First-principles data

According to DFT (r2SCAN), monoclinic Ba5Si8O21 [C2/c, No. 15] has an enthalpy of formation of -3.19 eV per atom. At the a device simulation on DFT inputs level, monoclinic ZnNa2Si3O8 [P21, No. 4] (wavelength: 193, thickness: 2000, diameter: 80, bias: 5, gap: HSE06, bands: semilocal, hole mobility: 0.27) (remark: with an input set by hand) shows a μ_p in the photodiode of 0.3 cm² V⁻¹ s⁻¹. At the DFT (r2SCAN) level, TbCoC [P42/mmc] shows an enthalpy of formation of -0.38 eV per atom. According to r²SCAN+rVV10, triclinic Zr5Mg2O12 [P-1, No. 2] has a maximum zone-center phonon frequency without the nonanalytic correction of 762 cm-1, a phonon frequency ω of the strongest Raman-active mode with 700 < ω < 1400 cm⁻¹ of 762 cm-1, an absolute Raman efficiency of the dominant line in the 700–1400 cm⁻¹ window of 11.6 10⁻⁹ per cm and steradian, an integrated intensity of the strongest Raman peak between 700 and 1400 cm⁻¹ relative to the whole spectrum of 2 % and a combined scattering efficiency of all Raman peaks from 700 to 1400 cm⁻¹ (longitudinal optical phonons omitted) of 18.6 10⁻⁹ per cm and steradian. At the DFT (r2SCAN) level, rhombohedral IrMg2CuO6 [R3, No. 146] shows a maximum magnetic moment on an individual atom of 0.86 μ_B and a magnetization of 0.00 T. According to G0W0 with spin-orbit coupling, monoclinic MoSrO4 [C2/m, No. 12] has a calculated VBM–CBM gap of 7.27 eV. At the r²SCAN+U level, hexagonal CsV3O12Se2 [P63, No. 173] shows a V/N of 14.3 A^3/atom. Measurements on it find a volume of 14.33 Å³/atom (298 K, diffraction). According to DFT (r2SCAN), a (1 1 0)-oriented orthorhombic TaLaON2 surface [Fmmm, No. 69] has a surface energy γ of 1.36 J m-2. According to Boltzmann equation in the hybrid HSE06, tetragonal HgAg2GeTe4 [I-42m, No. 121] (temperature: 300) (remark: k-mesh untested) has a direction-averaged lattice thermal conductivity κ_lat at 300 K from the HSE06 phonon BTE of 0.88 W m-1 K-1, a min. principal κ_L (300 K, BTE, HSE06) of 0.87 W m-1 K-1 and a ratio of maximum to minimum directional lattice thermal conductivity at 300 K from the Boltzmann transport equation with HSE06 of 1.01. At the G0W0@r²SCAN (with r²SCAN's spin-orbit coupling added) level, orthorhombic NbSiO4 [Pmmn, No. 59] shows a calculated minimum direct band gap (G0W0+SOC) of 2.97 eV and a calculated direct QP gap minus fundamental QP gap (G_0W_0, SOC included) of 0.49 eV. According to Boltzmann equation in r²SCAN+rVV10, chalcopyrite GaAs0.5P0.5 has a wave-like tunneling fraction of the lattice thermal conductivity at 300 K from the Boltzmann transport equation with r2SCAN of 0.64 %, a κ_L,max/κ_L,min at 300 K (r2SCAN, BTE) of 1.03, a minimum principal component of κ_ph(300 K) from the BTE at the r²SCAN level of 40.54 W m-1 K-1, an average phonon linewidth-to-frequency ratio at 300 K from the Boltzmann transport equation with r2SCAN of 0.53 % and a direction-averaged lattice contribution to the thermal conductivity at 300 K from Boltzmann transport theory at the r2SCAN level of 41.44 W m-1 K-1. In experiments on GaAs0.5P0.5 (alloy, F-43m), the thermal conductivity is 14 W/(m K) (polycrystal, 273 K, Te-, Se- or Si-doped, n = 2-4e18 cm-3). At the r²SCAN+rVV10, harmonic level, In2TiF6 [P-3m1] shows a r2SCAN frequency of the lowest optical mode at Γ (negative values denote imaginary frequencies) of -35 cm-1, a maximum Γ-point phonon frequency ω_max (r²SCAN, no non-analytic term correction) of 609 cm-1, a DFT (r2SCAN) frequency of the lowest-lying period-doubling lattice mode (imaginary taken as negative) of -38 cm-1, a r2SCAN most negative phonon frequency (0 if no imaginary modes) of -38 cm-1 and a maximum phonon frequency (r2SCAN) of 670 cm-1. According to r²SCAN+rVV10, tetragonal ZnBaSbF [P4/nmm, No. 129] has a net magnetization of 0.00 μB per atom. At the r²SCAN+rVV10 level, a (0001)-oriented rhombohedral Sb2Te3 surface [R-3m, No. 166] shows an ionization energy of 4.91 eV. At the DD-RSH-CAM with spin-orbit coupling level, triclinic SnAl2O5 [P-1, No. 2] shows a calculated smallest vertical gap relative to the band gap E_g, both from DD-RSH-CAM of 0.00 eV. According to r²SCAN+rVV10, RbRhBi3 [P21/m] has a V/N of 32.5 A^3/atom. According to DFT (r2SCAN), orthorhombic GaY3O [Pnma, No. 62] has a maximum magnetic moment on an individual atom of 0.14 μ_B, a magnetization of 0.14 T and an abs(P(E_F)) of 28 %. According to hybrid DFT (HSE06), tetragonal Al2BeSiN4 [I-4, No. 82] has a V/N of 9.3 A^3/atom. At the hybrid DFT (HSE06) level, rhombohedral Sc2C3N6 [R-3c, No. 167] shows a lattice thermal conductivity κ_a at 300 K (Boltzmann transport, HSE06 hybrid functional) of 4.91 W m-1 K-1, a BTE-calculated LTC along the b axis at 300 K using HSE06 of 4.91 W m-1 K-1, a HSE06 κ_ph(300 K) along the crystallographic c axis from the Peierls–Boltzmann equation of 7.27 W m-1 K-1, a phonon mean free path at 50% cumulative lattice thermal conductivity at 300 K (BTE, HSE06) of 19.1 nm, an average isotopically pure lattice thermal conductivity at 300 K (BTE, HSE06) of 5.70 W m-1 K-1 and a HSE06-BTE ratio of four-phonon to total scattering for heat-conducting modes at T = 300 K of 36.9 %. At the Boltzmann equation in the hybrid HSE06 level, monoclinic InMgCuTe3 [Cm, No. 8] shows a κ_C/(κ_P + κ_C) at 300 K (phonon BTE, HSE06) of 1.00 %, a ratio of maximum to minimum directional lattice thermal conductivity at 300 K from the Boltzmann transport equation with HSE06 of 1.44, a min. principal κ_L (300 K, BTE, HSE06) of 4.80 W m-1 K-1, a mean frequency-normalised phonon linewidth at 300 K from HSE06 Boltzmann transport of 1.60 % and an average lattice thermal conductivity at 300 K (HSE06) of 5.7 W m-1 K-1. At the DFT (r2SCAN) level, tetragonal Sc2PdO4 [I4/mmm, No. 139] shows a calculated VBM–CBM gap of 0.00 eV. According to DFT (r2SCAN), orthorhombic RhMg3Y [Cmcm, No. 63] has a net magnetization of 0.00 μB per atom. According to DFT (r2SCAN), alpha-B [R-3m] has a lattice contribution to the thermal conductivity along a at 300 K (Boltzmann transport, r2SCAN functional) of 89.16 W m-1 K-1, a κ_lat,b (300 K, BTE, r2SCAN) of 89.16 W m-1 K-1, a κ_ph ∥ c (300 K, BTE, r2SCAN) of 172.09 W m-1 K-1, a κ-weighted median phonon MFP (r2SCAN, BTE, 300 K) of 254.0 nm, an isotopically pure average lattice thermal conductivity at 300 K (r2SCAN, BTE) of 136.39 W m-1 K-1 and a r2SCAN BTE 4ph share of heat-carrying phonon scattering at T = 300 K of 1.2 %. In the lab, B (phase not stated) shows a thermal conductivity of 27.6 W/(m K) (300 K) and a thermal conductivity of 28.6 W/(m K) (polycrystal, 293 K). At the Boltzmann equation in r²SCAN level, tetragonal AlCuTe2 [I-42d, No. 122] shows a wave-like tunneling fraction of the lattice thermal conductivity at 300 K from the Boltzmann transport equation with r2SCAN of 1.13 %, a κ_L,max/κ_L,min at 300 K (r2SCAN, BTE) of 1.01, a minimum principal component of κ_ph(300 K) from the BTE at the r²SCAN level of 9.76 W m-1 K-1, an average phonon linewidth-to-frequency ratio at 300 K from the Boltzmann transport equation with r2SCAN of 1.07 % and a r2SCAN direction-averaged lattice thermal conductivity κ_L at 300 K of 9.8 W m-1 K-1. In the lab, AlCuTe2 (I-42d) shows a thermal conductivity of 0.032 W/(cm K), or 3.2 W/(m K) (chalcopyrite). At the DFT (r2SCAN) level, a (1 0 0)-oriented monoclinic ZrPbTl2Se4 surface [C2/c, No. 15] shows a surface energy γ of 0.19 J m-2. At the r²SCAN+U level, triclinic MnMg2BiO6 [P1, No. 1] shows a G of 80 GPa and a tensile modulus of 203 GPa. At the r²SCAN, for the best-conducting or the mean polarisation level, cubic Ga3RuY [Pm-3m, No. 221] (remark: above a zero of ε1 at 0.93 eV that is too damped to count) shows a lowest plasmon resonance energy (max-conductivity or avg. polarization) of 16.03 eV. According to DFT (r²SCAN), YCrO3 [Pnma] (start: r²SCAN) has a starting DFT (r2SCAN) gap for G0W0 of 2.54 eV. At the optB86b-vdW level, orthorhombic In2AuNa [Cmcm, No. 63] shows an enthalpy of formation of -0.30 eV per atom. According to TASK, cubic MgS [F-43m, No. 216] has a TASK-calculated energy separation between the lowest direct gap and the fundamental gap of 0.45 eV. At the DFT (r2SCAN) level, cubic Sm2SrO4 [Fd-3m, No. 227] shows a phonon thermal conductivity κ_ph in the direction where it is highest, from the Boltzmann equation with r2SCAN at 300 K of 11.67 W m-1 K-1 and an increase in κ_L from natural abundance to isotopically pure at 300 K in r2SCAN of 1.82 %. According to rev-vdW-DF2, orthorhombic HgTl2Se2 [Pbam, No. 55] has a V/N of 30.6 A^3/atom.